First-principles data

When Sr$_{3}$PBi [Pm$\bar{3}$m] is calculated with r2SCAN+SOC, the Hill-averaged shear modulus G$_{H}$ is 23.31 GPa, the isotropic Young's modulus in the Voigt–Reuss–Hill (VRH) scheme is 56.36 GPa, the C$_{11}$ is 84.93 GPa, the C$_{12}$ is 5.94 GPa, the C$_{44}$ is 16.14 GPa and the Poisson's ratio from the Hill-averaged bulk and shear moduli is 0.209.
We ran MACE-MPA-0 (machine-learned potential) on OsPAs [Pmn2$_{1}$] and found that its Hill-averaged shear modulus G$_{H}$ is 132.1 GPa, its isotropic Young's modulus in the Voigt–Reuss–Hill (VRH) scheme is 326.0 GPa, its Poisson's ratio from the Hill-averaged bulk and shear moduli is 0.234, its longitudinal acoustic velocity (polycrystalline average) is 6.090 km s⁻¹, its polycrystalline transverse sound velocity is 3.590 km s⁻¹ and its Debye temperature from elastic wave velocities is 470.1 K.
We ran PET-MAD-S 1.6 (machine-learned potential) on ordered YSc$_{2.5}$Ga$_{0.5}$N$_{4}$ [P4/mmm] and found that its Hill-averaged shear modulus G$_{H}$ is 136.3 GPa, its isotropic Young's modulus in the Voigt–Reuss–Hill (VRH) scheme is 326.0 GPa, its C$_{11}$ is 344.3 GPa, its C$_{12}$ is 76.40 GPa, its C$_{13}$ is 97.22 GPa and its C$_{33}$ is 381.3 GPa.
We ran PET-OMat-S (machine-learned potential) on ThAl [Cmcm] and found that its Hill-averaged shear modulus G$_{H}$ is 26.37 GPa, its isotropic Young's modulus in the Voigt–Reuss–Hill (VRH) scheme is 70.15 GPa, its Poisson's ratio from the Hill-averaged bulk and shear moduli is 0.330, its longitudinal acoustic velocity (polycrystalline average) is 3.598 km s⁻¹, its polycrystalline transverse sound velocity is 1.812 km s⁻¹ and its Debye temperature from elastic wave velocities is 202.2 K.
When Ga$_{6}$SbAs$_{5}$ [P3m1] is calculated with GFN1-xTB (tight binding), the Hill-averaged shear modulus G$_{H}$ is 21.02 GPa, the isotropic Young's modulus in the Voigt–Reuss–Hill (VRH) scheme is 56.07 GPa, the C$_{11}$ is 81.83 GPa, the C$_{12}$ is 53.65 GPa, the C$_{13}$ is 29.15 GPa and the C$_{33}$ is 118.9 GPa.
We ran PET-OMat-S (machine-learned potential) on TaRuAlCo [Pmmm] and found that its Hill-averaged shear modulus G$_{H}$ is 84.44 GPa, its isotropic Young's modulus in the Voigt–Reuss–Hill (VRH) scheme is 223.0 GPa, its Poisson's ratio from the Hill-averaged bulk and shear moduli is 0.321, its longitudinal acoustic velocity (polycrystalline average) is 5.429 km s⁻¹, its polycrystalline transverse sound velocity is 2.790 km s⁻¹ and its Debye temperature from elastic wave velocities is 385.2 K.
We ran PET-OMat-S (machine-learned potential) on full-Heusler Rh$_{2}$MnSi and found that its Hill-averaged shear modulus G$_{H}$ is 26.66 GPa, its isotropic Young's modulus in the Voigt–Reuss–Hill (VRH) scheme is 76.62 GPa, its C$_{11}$ is 206.5 GPa, its C$_{12}$ is 200.9 GPa, its C$_{44}$ is 75.93 GPa and its Poisson's ratio from the Hill-averaged bulk and shear moduli is 0.437.
When Ga3NPSb [P3m1] is calculated with PET-MAD-S 1.6 (machine-learned potential), the Hill-averaged shear modulus G$_{H}$ is 30.65 GPa, the isotropic Young's modulus in the Voigt–Reuss–Hill (VRH) scheme is 81.22 GPa, the C$_{11}$ is 108.3 GPa, the C$_{12}$ is 62.05 GPa, the C$_{13}$ is 48.96 GPa and the C$_{33}$ is 166.1 GPa.
We ran PET-OMat-S (machine-learned potential) on ordered Nb$_{0.5}$Ta$_{0.5}$Si [P4/mmm] (on the lattice of HfTaSi2) and found that its Hill-averaged shear modulus G$_{H}$ is 43.09 GPa, its isotropic Young's modulus in the Voigt–Reuss–Hill (VRH) scheme is 116.6 GPa, its C$_{11}$ is 182.7 GPa, its C$_{12}$ is 149.1 GPa, its C$_{13}$ is 59.19 GPa and its C$_{33}$ is 283.9 GPa.
When NaAgHgTe2 [P-4m2] is calculated with PET-OMAD-S (machine-learned potential), the Hill-averaged shear modulus G$_{H}$ is 12.29 GPa, the isotropic Young's modulus in the Voigt–Reuss–Hill (VRH) scheme is 33.20 GPa, the C$_{11}$ is 57.14 GPa, the C$_{12}$ is 20.89 GPa, the C$_{13}$ is 31.14 GPa and the C$_{33}$ is 54.73 GPa.
When ordered BaAgP$_{0.5}$Sb$_{0.5}$ [P$\bar{6}$m2] (on the lattice of Ba2Ag2PAs) is calculated with DFT-PBEsol, the Hill-averaged shear modulus G$_{H}$ is 33.74 GPa, the isotropic Young's modulus in the Voigt–Reuss–Hill (VRH) scheme is 87.35 GPa, the C$_{11}$ is 140.8 GPa, the C$_{12}$ is 65.74 GPa, the C$_{13}$ is 48.73 GPa and the C$_{33}$ is 73.60 GPa.
We ran SevenNet-l3i5 (machine-learned potential) on HgGa2S4 [Aem2] and found that its Hill-averaged shear modulus G$_{H}$ is 18.24 GPa, its isotropic Young's modulus in the Voigt–Reuss–Hill (VRH) scheme is 46.47 GPa, its highest zone-center phonon frequency of the computed cell is 356.2 cm-1 and its relative energy E$_{rel}$ (reference: I$\bar{4}$ ordering) is 20.36 meV atom⁻¹.
When Nb$_{2}$TaRe [P2/m] is calculated with MACE-MPA-0 (machine-learned potential), the Hill-averaged shear modulus G$_{H}$ is 78.58 GPa, the isotropic Young's modulus in the Voigt–Reuss–Hill (VRH) scheme is 213.7 GPa, the Poisson's ratio from the Hill-averaged bulk and shear moduli is 0.360, the longitudinal acoustic velocity (polycrystalline average) is 5.186 km s⁻¹, the polycrystalline transverse sound velocity is 2.427 km s⁻¹ and the Debye temperature from elastic wave velocities is 315.1 K.
When cubic barium metastannate [Pm$\bar{3}$m] is calculated with DFT-PBE, the Hill-averaged shear modulus G$_{H}$ is 88.78 GPa, the isotropic Young's modulus in the Voigt–Reuss–Hill (VRH) scheme is 217.7 GPa, the C$_{11}$ is 247.1 GPa, the C$_{12}$ is 74.97 GPa and the C$_{44}$ is 90.65 GPa. Experiment gives it a shear modulus of 99.9 GPa (polycrystal, 95% dense, ultrasonic pulse-echo) and a Young's modulus of 244 GPa (cubic, ceramic).
We ran PET-OMAD-S (machine-learned potential) on ordered Hf$_{0.6}$Zr$_{0.4}$N [Immm] and found that its Hill-averaged shear modulus G$_{H}$ is 148.0 GPa, its isotropic Young's modulus in the Voigt–Reuss–Hill (VRH) scheme is 372.7 GPa, its Poisson's ratio from the Hill-averaged bulk and shear moduli is 0.259, its longitudinal acoustic velocity (polycrystalline average) is 6.333 km s⁻¹, its polycrystalline transverse sound velocity is 3.612 km s⁻¹ and its Debye temperature from elastic wave velocities is 529.0 K.
We ran MACE-MPA-0 (machine-learned potential) on Rb$_{2}$PtH$_{6}$ [Fm$\bar{3}$m] and found that its Hill-averaged shear modulus G$_{H}$ is 7.27 GPa, its isotropic Young's modulus in the Voigt–Reuss–Hill (VRH) scheme is 19.84 GPa, its C$_{11}$ is 32.41 GPa, its C$_{12}$ is 20.12 GPa, its C$_{44}$ is 8.14 GPa and its Poisson's ratio from the Hill-averaged bulk and shear moduli is 0.363.
When InGa$_{3}$Al$_{2}$N$_{6}$ [P3m1] is calculated with PET-OMAD-S (machine-learned potential), the Hill-averaged shear modulus G$_{H}$ is 91.85 GPa, the isotropic Young's modulus in the Voigt–Reuss–Hill (VRH) scheme is 234.2 GPa, the C$_{11}$ is 302.6 GPa, the C$_{12}$ is 116.9 GPa, the C$_{13}$ is 93.47 GPa and the C$_{33}$ is 348.7 GPa.
When cubic strontium titanium trioxide [Pm$\bar{3}$m] is calculated with DFT-PBE, the Hill-averaged shear modulus G$_{H}$ is 108.7 GPa, the isotropic Young's modulus in the Voigt–Reuss–Hill (VRH) scheme is 268.5 GPa, the C$_{11}$ is 312.3 GPa, the C$_{12}$ is 97.31 GPa and the C$_{44}$ is 109.5 GPa. Experiment gives SrTiO3 (Pm-3m) a shear modulus of 116.8 GPa, a Young's modulus of 285 GPa, a C11 of 315 GPa (cubic perovskite, single crystal, 300 K, resonant ultrasound spectroscopy), a C12 of 102.5 GPa (cubic perovskite, single crystal, 295 K) and a C44 of 124 GPa (single crystal).
We ran MACE-MPA-0 (machine-learned potential) on ordered Ti$_{3}$Ga$_{0.5}$Al$_{0.5}$C [P4/mmm] and found that its Hill-averaged shear modulus G$_{H}$ is 88.64 GPa, its isotropic Young's modulus in the Voigt–Reuss–Hill (VRH) scheme is 224.3 GPa, its C$_{11}$ is 285.7 GPa, its C$_{12}$ is 96.25 GPa, its C$_{13}$ is 96.21 GPa and its C$_{33}$ is 283.6 GPa.
When cubic perovskite strontium zirconium trioxide is calculated with DFT-PBEsol, the Hill-averaged shear modulus G$_{H}$ is 95.71 GPa, the isotropic Young's modulus in the Voigt–Reuss–Hill (VRH) scheme is 240.6 GPa, the C$_{11}$ is 343.4 GPa, the C$_{12}$ is 75.44 GPa and the C$_{44}$ is 76.22 GPa. Experimentally, SrZrO3 (perovskite, Pnma) has a Young's modulus of 170 GPa.
We ran SevenNet-0 (machine-learned potential) on EuZnAlP$_{2}$ [P2$_{1}$/m] and found that its Hill-averaged shear modulus G$_{H}$ is 26.11 GPa and its isotropic Young's modulus in the Voigt–Reuss–Hill (VRH) scheme is 69.50 GPa.
When rock-salt lead monoselenide [Fm$\bar{3}$m] is calculated with CHGNet 0.3.0 (machine-learned potential), the Hill-averaged shear modulus G$_{H}$ is 4.21 GPa, the isotropic Young's modulus in the Voigt–Reuss–Hill (VRH) scheme is 12.14 GPa, the C$_{11}$ is 41.34 GPa, the C$_{12}$ is 30.92 GPa, the C$_{44}$ is 3.65 GPa and the Poisson's ratio from the Hill-averaged bulk and shear moduli is 0.441. When it is measured, the shear modulus is 25.9 GPa (clausthalite), the Young's modulus is 64.8 GPa, the C11 is 123.7 GPa (rock salt, 298 K), the C12 is 19.3 GPa (300 K), the C44 is 15.9 GPa (300 K) and the Poisson's ratio is 0.291 (isotropic average of measured elastic constants).
When Y$_{2}$GeHfO$_{7}$ [Cm] is calculated with DFT-PBE, the Hill-averaged shear modulus G$_{H}$ is 40.50 GPa, the isotropic Young's modulus in the Voigt–Reuss–Hill (VRH) scheme is 108.5 GPa, the Poisson's ratio from the Hill-averaged bulk and shear moduli is 0.340, the longitudinal acoustic velocity (polycrystalline average) is 5.625 km s⁻¹ and the polycrystalline transverse sound velocity is 2.770 km s⁻¹.
When Cs2AuSbI6 [P4/mmm] is calculated with PET-MAD-S 1.6 (machine-learned potential), the Hill-averaged shear modulus G$_{H}$ is 9.64 GPa, the isotropic Young's modulus in the Voigt–Reuss–Hill (VRH) scheme is 24.98 GPa, the C$_{11}$ is 50.18 GPa, the C$_{12}$ is 12.79 GPa, the C$_{13}$ is 12.38 GPa and the C$_{33}$ is 22.19 GPa.